Calculated properties

AlCoFeCr (P4/nmm) / DFT (r2SCAN) / average volume per atom: 12.0 A^3/atom
TaAl2O5 (P1) / DFT (r2SCAN) / average volume per atom: 9.6 A^3/atom
CrNa2Cl4 (P21/c) / r2SCAN+U / average volume per atom: 22.5 A^3/atom [lab value: volume 22.69 Å³/atom (diffraction)]
LaBaSbO5 (P-1) / DFT (r2SCAN) / average volume per atom: 16.3 A^3/atom
AuCuGeSe3 (Pna21) / r2SCAN+rVV10 / average volume per atom: 22.7 A^3/atom
Mg2ScSi2 (P42/mnm) / DFT (r2SCAN) / average volume per atom: 18.9 A^3/atom
MoPtAg2Te6 (P3) / r2SCAN+rVV10 / average volume per atom: 25.7 A^3/atom
Sn2Nb2Zr3Si (Ima2) / DFT (r2SCAN) / average volume per atom: 19.9 A^3/atom
BiGdO3 (P21/m) / DFT (r2SCAN) / average volume per atom: 15.0 A^3/atom
W2SnSe6 (C2/m) / r2SCAN+rVV10 / average volume per atom: 23.2 A^3/atom
RbN (P21/m) / DFT (r2SCAN) / average volume per atom: 38.5 A^3/atom
W4Co6TlLi5Rb2O22 (P3) / r2SCAN+U / average volume per atom: 15.2 A^3/atom